compound & symmetry & case & theory & result & expt. \\
\hline
BaPd(IO3)4 & P1 & - & SCAN & formation energy from the elements -0.80 eV per atom & - \\
orthorhombic Li2SiO3 & Cmc21, #36 & geometry: r2SCAN & r²SCAN with spin-orbit coupling & computed energy gap 6.07 eV & - \\
cubic Cr2FeO4 & Fd-3m, #227 & - & PBE+U & net spin moment 0.29 μB per atom & saturation moment per atom 0.11 μB (spinel) \\
perovskite CaCsCl3 & - & - & MS2 & computed energy gap 6.19 eV & - \\
hexagonal Os & P63/mmc, #194 & - & DFT-PBE & compression modulus 400 GPa & bulk modulus 372.65 GPa (298 K) \\
CdGeP2 chalcopyrite & - & geometry: r2SCAN & r²SCAN with independent particles and G0W0's gap & ion-clamped dielectric constant 10.1 & electronic permittivity 9.85 (chalcopyrite) \\
cubic CoKF3 & - & - & r²SCAN+D3 & cell volume per atom 13.2 A^3/atom & volume 13.49 Å³/atom (diffraction) \\
cubic PtYSb & F-43m, #216 & - & vdW-DF2 & cell volume per atom 26.4 A^3/atom & volume 23.05 Å³/atom (diffraction) \\